Calculated properties

HfNW (P31m), neutral hafnium on the tungsten site (Hf_W), 27-atom host supercell by rSCAN -> density of states within about 0.4 eV of the Fermi level 0.284 states/eV per atom
O6SnSr2Ti (Fm-3m) by LDA -> mean electronic relative permittivity 4.884
NiAs-type BiNi (P6_3/mmc), neutral interstitial hydrogen (H_i), 32-atom host supercell by LDA -> density of states within about 0.4 eV of the Fermi level 0.629 states/eV per atom
Fe2CoNi (P4/mmm), (110) surface, 4.1 Å film by revPBE -> magnetic moment 2.1 μB per atom
tetragonal AgI (P4/nmm), 2D slab, 3 layers thick by PBE+D3(BJ) -> electron affinity 4.0 eV
ordered Hf0.5Zr0.5Se1.5Te0.5 (Pm), 2D slab, number of layers: 1 by LDA (remark: doubtful) -> density of states within about 0.2 eV of the Fermi level 0.131 states/eV per atom
MoNW(110) surface (I4_1md), 7.5 Å thick film by PBE -> density of states within about 0.2 eV of the Fermi level 0.596 states/eV per atom
As2K4Zn (R-3m) by rev-vdW-DF2 -> volume 36 Å³ per atom; vs experiment: volume 36.67 Å³/atom (293 K, diffraction)
rhombohedral InSe, 2D slab, number of layers: 1 by PBE+D3 -> cleavage energy 0.3 J/m²
MoGaAs (I4mm), (100) surface, 8.2 Å film by PW91 (remark: doubtful: it includes the strain energy of another functional's geometry) -> surface energy 1.7 J/m²
α-Ga2O3 (R-3c), neutral O interstitial, 40-atom cell, Ga-rich by PET-OMat-S (machine-learned potential) -> formation energy 5.9 eV
GePdPt3Si3 (Pm) by PBE -> density of states within about 0.4 eV of the Fermi level 0.253 states/eV per atom
InAl2P3 (P3m1), (11-20) surface, 4.0 Å film by HSE06@PBE -> ionization energy 6.3 eV
α-Ge, neutral interstitial germanium (Ge_i), 32-atom host supercell by PBEsol -> largest shift of a host atom 0.150 Å
AlIn2Se3, 2D slab by PBE -> ionization energy 5.9 eV
hexagonal La2O3, phosphorus substitutional on oxygen (P_O) (6-fold site), +1.5% biaxial strain in the (0001) plane, 1/18 doping by PBEsol (remark: doubtful) -> largest spin moment on one atom 0.259 μB
K4ZnP2 (R-3m), (11-20) surface, 14.1 Å film by PBE -> surface energy 0.3 J/m²
Ge2RbRu2(010) surface (Fddd), 10.6 Å thick film by optB88-vdW -> theoretical band gap 0.0 eV
HfTiGa4 (I-4m2) by PBE -> density of states within about 0.4 eV of the Fermi level 0.364 states/eV per atom
ordered Sn0.2Si0.8C (R3m), neutral interstitial copper (Cu_i), 40-site supercell, all Δμ = 0 relative to the elemental phases by rev-vdW-DF2 (remark: doubtful: it includes the strain energy of another functional's geometry) -> formation energy 5.7 eV
ordered In0.5Ga0.25Al0.25P (Cm), neutral phosphorus vacancy (V_P) (site 7 of 8), 32-site supercell, all Δμ = 0 relative to the elemental phases by MACE-MPA-0 (machine-learned potential) -> formation energy 1.8 eV
C3GeSi5Sn (Cm) by MACE-MPA-0 (machine-learned potential) -> volume 15 Å³ per atom
CdI2-type PtSe2, neutral selenium vacancy (V_Se), -2% biaxial (0001) strain, 27-atom supercell, Se-rich conditions by PBE+D3(BJ) -> formation energy 2.1 eV
C3GeSi3Sn(11-20) surface (P3m1), 5.0 Å thick film by PBE+D3 -> work function 4.6 eV